Q: What does PBE give for TaNb3 [Fm-3m] (remark: doubtful: it includes the strain energy of another functional's geometry)?
A: The mixing energy relative to Nb and Ta in the Im-3m structure is 3.059 meV atom⁻¹.

Q: What does LDA give for ZrSiC2 [P3m1] (remark: doubtful)?
A: The effective mass of electrons is 0.24 mₑ.

Task: estimate the PET-OMAD-S+D3(BJ) (machine-learned potential) result for rock-salt SrO [Fm-3m].
Answer: V/N 16 Å3/atom
Experimentally, SrO (Fm-3m) has a volume of 17.18 Å³/atom (diffraction).

Q: What does PBEsol give for Sc2GaN3 [I4/mmm]?
A: The E_form is -1.4 eV per atom.

Task: estimate the PBE+D3(BJ) result for GaAlO3 [R3m] (+1% isotropic strain within the (0001) plane).
Answer: a-axis length 3.049 Å, c 19.21 Å, ρ_calc 4.659 g/cm3, mean distance to the closest neighbouring atom 1.868 Å, distance from gallium to the closest atom in its first coordination shell 1.835 Å and distance from Ga to its farthest first-shell neighbor 1.855 Å

Task: estimate the PBEsol result for W2PdB2 [Immm] (constrained to the W2CoB2 lattice).
Answer: ρ(300 K) 18 micro-ohm cm

Q: What does r2SCAN give for magnesium antimonide [P-3m1] (uniaxially strained by -2% along [11-20])?
A: The a-axis length is 4.585 Å, the c is 7.260 Å, the ρ_calc is 4.041 g/cm3, the mean distance to the closest neighbouring atom is 2.861 Å, the distance from antimony to the closest atom in its first coordination shell is 2.810 Å and the distance from Sb to its farthest first-shell neighbor is 3.190 Å.
In experiments on unstrained Mg3Sb2 (P-3m1), a = 4.57, c = 7.22 Å and the density is 4.088 g/cm³ (298 K).

Task: estimate the PBEsol result for TaWRuC [P-6m2].
Answer: E_form -0.2 eV per atom